Computed values

orthorhombic NaGe$_3$P$_3$ (space group Pmc2$_1$, orthorhombic) by r2SCAN+rVV10 → volume 22.6 Å3/atom [expt.: volume = 22.51 Å³/atom (93 K, diffraction)]
rhombohedral OsRe$_2$W$_3$Ti$_2$ (space group R-3m, rhombohedral), (11-26) surface by r²SCAN → electron work function 4.06 eV
monoclinic ZrTe$_3$ (space group P2$_1$/m, monoclinic) by r2SCAN+D4 → ΔE$_f$ -0.83 eV/atom
monoclinic Cu$_3$O$_5$B (space group P2$_1$/c, monoclinic) by Boltzmann equation in r2SCAN+U (remark: without scattering by spins) → lattice thermal conductivity anisotropy κ$_{max}$/κ$_{min}$ at 300 K (r2SCAN+U, BTE) 1.60, minimum over directions of the lattice thermal conductivity κ$_l$ at 300 K from Boltzmann transport using r2SCAN with a Hubbard U correction 3.71 W/m-K, r2SCAN+U direction-averaged lattice thermal conductivity κ$_L$ at 300 K 4.90 W/m-K
AgCoPtO4 (space group Imma), (013) surface, no spin by r²SCAN (remark: may be polar) → surface energy σ 1.57 J m⁻²
orthorhombic NiCaGe$_2$ (space group Cmcm, orthorhombic) by r²SCAN → intrinsic resistivity at 300 K 21.9 μΩ-cm
trigonal Nb$_2$Ta$_9$HfC$_6$ (space group P31m, trigonal) by r²SCAN → volume 14.0 Å3/atom
hexagonal Bi$_2$SnMg$_4$Ca (space group P6$_3$/mmc, hexagonal) by r²SCAN → lattice thermal conductivity along the a axis at 300 K from the Boltzmann transport equation with r2SCAN 3.35 W/m-K, b-axis lattice thermal conductivity at 300 K from the Boltzmann transport equation with r2SCAN 3.35 W/m-K, lattice thermal conductivity along [001] at 300 K obtained by solving the BTE with r2SCAN force constants 2.01 W/m-K, thermal-conductivity-weighted median phonon mean free path at 300 K from r2SCAN BTE calculations 29.2 nm, isotope-pure κ$_{ph}$ at T = 300 K, averaged over directions (BTE, r2SCAN) 2.95 W/m-K, Γ$_{4ph}$/Γ$_{total}$ of heat-carrying phonons at 300 K (r2SCAN, BTE) 9.2 %